## tetragonal indium phosphide [#129]
MACE-MPA-0 (machine-learned potential) results
remark: doubtful: it includes the strain energy of another functional's geometry
E_form: 0.2 eV/atom
experiment: InP (F-43m): formation enthalpy = -22 kcal/mol

## fluorite-type PtSn₂ [#225]
MS2 results
remark: doubtful: it includes the strain energy of another functional's geometry
E_form: -0.5 eV/atom

## trigonal ordered Mg₀.₁₂₅Zn₀.₈₇₅S₀.₇₅Se₀.₂₅ [#156]
DFT-r2SCAN results
E_form: -1.0 eV/atom

## Ni2GeSi [Pmn21]
DFT-PBE results
E_form: -0.4 eV/atom

## monoclinic NbWReS₆ [#8], freestanding sheet, 1 layer
DFT (LDA) results
remark: doubtful: it includes the strain energy of another functional's geometry
E_form: -1.0 eV/atom

## InGaAl2SeS5 [Pm]
r2SCAN+D3(BJ) results
remark: doubtful: it includes the strain energy of another functional's geometry
E_form: -1.0 eV/atom

## monoclinic ordered BiSbS₁.₅Te₁.₅ [#12], freestanding sheet, 1 layer
revTPSS results
remark: doubtful: it includes the strain energy of another functional's geometry
E_form: -0.2 eV/atom

## cubic cesium hexafluoroplatinate(IV) [#225]
PET-MAD-S 1.6 (machine-learned potential) results
E_form: -2.4 eV/atom

## tetragonal Ca₃Zn₃B₂N₆ [#107]
MACE-MPA-0 (machine-learned potential) results
E_form: -0.5 eV/atom

## In₃Al₂GaSe₃Te₃, freestanding sheet
DFT-PBEsol results
E_form: -0.4 eV/atom

## HfSn₂Te₆, freestanding sheet
PET-MAD-S 1.6 (machine-learned potential) results
remark: doubtful: it relaxed to a cell whose proportions differ from the given one's by over 8%
E_form: -0.4 eV/atom

## Zn2Sn3O8 [P63mc]
MACE-MPA-0 (machine-learned potential) results
E_form: -1.7 eV/atom

## triclinic ordered MgGe₀.₅Sn₀.₂₅Si₀.₂₅N₂ [#1]
DFT-PBEsol results
remark: doubtful: it includes the strain energy of another functional's geometry
E_form: -0.8 eV/atom

## YAlSc4N6 [Cm]
DFT (LDA) results
E_form: -2.1 eV/atom

## monoclinic TaTiS₂Se₂ [#12], freestanding sheet, 1 layer
PBE+D3(BJ) results
E_form: -1.0 eV/atom

## rhombohedral InAlO₃ [#155]
DFT-r2SCAN results
remark: doubtful: it includes the strain energy of another functional's geometry
E_form: -2.5 eV/atom

## TbYZr2Ru4Cu4 [P3m1]
DFT-PBEsol results
E_form: -0.2 eV/atom

## cubic cesium thallium trichloride [#225]
DFT-r2SCAN results
E_form: -1.5 eV/atom

## orthorhombic PtPdSi₂ [#31]
PET-OMAD-S (machine-learned potential) results
E_form: -0.7 eV/atom

## rhombohedral CoPtSi₄ [#166]
r2SCAN+rVV10 results
E_form: -0.4 eV/atom

## rhombohedral MgZr [#166]
DFT-r2SCAN results
E_form: 0.1 eV/atom

## monoclinic KO₃Cl [#11]
optB86b-vdW results
remark: doubtful: it includes the strain energy of another functional's geometry
E_form: -0.9 eV/atom
experiment: formation enthalpy = -0.8244 eV/atom (298.15 K, National Bureau of Standards evaluation of thermochemical measurements)

## tetragonal ThRh₂Si₂ [#139]
r2SCAN+SOC results
remark: doubtful: it includes the strain energy of another functional's geometry
E_form: -1.1 eV/atom

## cubic ordered InSb₀.₇₅As₀.₂₅ [#215]
PBE+D3(BJ) results
E_form: 0.0 eV/atom

## triclinic TiGe₃As₄O₂ [#1]
MACE-MPA-0 (machine-learned potential) results
E_form: -0.6 eV/atom

## rhombohedral ordered In₀.₄Ga₀.₄Al₀.₂Sb [#160]
PET-MAD-S 1.6 (machine-learned potential) results
E_form: -0.2 eV/atom

## monoclinic BiSbTe₃ [#10], freestanding sheet, 1 layer
PBEsol+D3(BJ) results
remark: doubtful: it includes the strain energy of another functional's geometry
E_form: 0.0 eV/atom

## LaNi2B2C [I4/mmm]
DFT-PBE results
E_form: -0.5 eV/atom

## orthorhombic YThP₄ [#31]
PET-OMat-S (machine-learned potential) results
E_form: -1.0 eV/atom

## Na2Li2ScNbN4 [Pm]
PET-OMat-S (machine-learned potential) results
E_form: -0.8 eV/atom

## triclinic Be₄La₂YScO₁₀ [#1]
DFT-PBE results
remark: doubtful: it includes the strain energy of another functional's geometry
E_form: -3.2 eV/atom

## monoclinic Si₆CSn₅ [#8]
DFT-PBE results
E_form: 0.3 eV/atom